{"compound": "rhombohedral YSc2In2N5", "space_group": "R-3m", "method": "PBEsol", "B0 [GPa]": 189}
{"compound": "monoclinic BaTeO3", "space_group": "P2_1/m", "method": "r2SCAN", "mass per unit volume [g/cm3]": 5.537, "mean NN distance [Å]": 2.048, "lattice constant a [Å]": 4.638, "unit cell dimension b [Å]": 5.937, "unit cell dimension c [Å]": 7.101, "angle β between the conventional lattice vectors a and c [deg]": 106.3, "experimental value": "a = 4.633, b = 5.943, c = 7.104 Å (X-ray diffraction, on the paper's own axes)"}
{"compound": "Ni2In2Sb", "space_group": "P-3m1", "method": "MACE-MPA-0 (machine-learned potential)", "arithmetic mean of the Voigt and Reuss shear moduli [GPa]": 30.61, "VRH-averaged elastic modulus E [GPa]": 82.01, "elastic tensor component C11 [GPa]": 119.6, "elastic tensor component C12 [GPa]": 72.25, "elastic tensor component C13 [GPa]": 57.84, "elastic tensor component C33 [GPa]": 152.9}
{"compound": "cubic MgHfIrZn", "space_group": "F-43m", "method": "r2SCAN", "mass per unit volume [g/cm3]": 11.58, "mean NN distance [Å]": 2.778, "lattice constant a [Å]": 6.415, "mean distance d_avg of the 8 nearest atoms from the Hf site [Å]": 2.778}